Simulation summary

TeMoO<sub>6</sub> (P4/n), fixed WMoO<sub>6</sub> cell
functional: DFT-r2SCAN
highest Γ-point phonon frequency of the simulation cell: 956.7 cm⁻¹

MgCd2O3 (P3m1)
functional: LDA+U
remark: doubtful: the gap is so narrow that the bands may be inverted
average electron effective mass: 0.09 m₀

iron osmium bismuth iodide FeOsBi<sub>2</sub>I<sub>2</sub> (P2/m), (100)-plane biaxial strain: +1.5%
functional: DFT-PBEsol
net magnetization: 0.13 μB per atom

MnFe<sub>2</sub> intermetallic (P-3m1), +1.5% biaxial strain in (0001), no Poisson relaxation
functional: DFT (LDA)
electronic DOS in a window of about ±0.2 eV centered on the Fermi energy: 1.448 states/eV per atom
average electron speed at the Fermi level: 2.501 10⁵ m/s
spin polarization P close to the Fermi level: 47.00 %
maximum local spin moment: 2.021 μB

copper indium gallium oxide Cu<sub>2</sub>InGaO<sub>4</sub> (P2/m)
functional: MACE-MPA-0 (machine-learned potential)
formation energy from the elements: -1.35 eV/atom

KSrCrO3 (Cmce)
functional: PBE+U
maximum local spin moment: 2.810 μB

CuAu-I-type PdMn
functional: DFT-r2SCAN
remark: not the ground state
average electron speed at the Fermi level: 8.030 10⁵ m/s
spin polarization P close to the Fermi level: -15.13 %
maximum local spin moment: 4.152 μB
experiment: PdMn (CuAuI type, P4/mmm): ordered moment 4.4 μB (for Mn, 298 K, neutron diffraction)

thorium platinum silicide ThPt<sub>2</sub>Si<sub>2</sub> (P4/nmm), -3% biaxial strain in (001), no Poisson relaxation
functional: DFT-PBEsol
calculated energy band gap: 0.00 eV

CsRbYTlCl6 (F-43m)
functional: DFT-PBEsol
cell volume per atom: 34.9 Å³/atom

titanium vanadium iodide TiVI<sub>6</sub> (P-31m), uniaxial [0001] strain of +1%
functional: HSEsol
maximum local spin moment: 2.463 μB

YNbPtZn intermetallic (Pm), (001)-plane biaxial strain: +0.5%
functional: DFT-PBE
unit-cell edge length a: 3.430 angstrom
lattice parameter b: 4.479 angstrom
c-axis lattice parameter: 5.211 angstrom
ρ<sub>calc</sub>: 9.354 g/cm3
average nearest-neighbor distance: 2.699 angstrom
distance from niobium to the closest atom in its first coordination shell: 2.638 angstrom

SnSi<sub>2</sub>C<sub>3</sub> (P3m1)
functional: DFT (LDA)
remark: doubtful: it includes the strain energy of another functional's geometry
formation energy from the elements: 0.63 eV/atom

yttrium tritelluride, free-standing 2D crystal
functional: DFT (LDA)
calculated energy band gap: 0.00 eV

hafnium zirconium oxide HfZr<sub>3</sub>O<sub>8</sub> (P-4m2), (001)-plane biaxial strain: -0.8%
functional: DFT-PBEsol
calculated min. direct gap: 4.176 eV

Co<sub>3</sub>Ni<sub>4</sub>Al<sub>4</sub> intermetallic (P3m1)
functional: DFT-PBEsol
formation energy from the elements: -0.34 eV/atom

alpha-titanium, (0001)-plane biaxial strain: -1.6%
functional: DFT-PBEsol
electronic DOS in a window of about ±0.2 eV centered on the Fermi energy: 1.096 states/eV per atom
average electron speed at the Fermi level: 2.677 10⁵ m/s

Nb2WMoO8 (C2/m)
functional: DFT-PBE
electronic DOS in a window of about ±0.4 eV centered on the Fermi energy: 0.454 states/eV per atom
spin polarization P close to the Fermi level: -3.52 %
maximum local spin moment: 0.496 μB

hafnium niobium oxide HfNb<sub>3</sub>O<sub>8</sub> (Pmmm)
functional: optB88-vdW
electronic DOS in a window of about ±0.4 eV centered on the Fermi energy: 0.454 states/eV per atom

NbMoN2 (P-3m1), -3% uniaxial strain along [0001]
functional: DFT-PBEsol
cell volume per atom: 10.0 Å³/atom

Zn<sub>5</sub>MgS<sub>4</sub>Te<sub>2</sub> (P3m1), +4.5% biaxial strain in (0001), no Poisson relaxation
functional: HSE06@PBE
calculated energy band gap: 1.11 eV

manganese niobium silicide MnNbSi<sub>2</sub> (P2<sub>1</sub>)
functional: DFT-PBE
electronic DOS in a window of about ±0.2 eV centered on the Fermi energy: 0.646 states/eV per atom
spin polarization P close to the Fermi level: 3.49 %
maximum local spin moment: 1.260 μB

calcium zinc nitride Ca<sub>2</sub>ZnN<sub>2</sub> (I4/mmm)
functional: PBEsol+D3(BJ)
cell volume per atom: 15.1 Å³/atom
experiment: volume 16.26 Å³/atom (diffraction)

NiCo2Si6 (Immm)
functional: DFT-PBEsol
calculated energy band gap: 0.00 eV

titanium iridium oxide TiIrO<sub>3</sub> (R3c), at 5 gigapascals
functional: DFT-r2SCAN
net magnetization: 0.20 μB per atom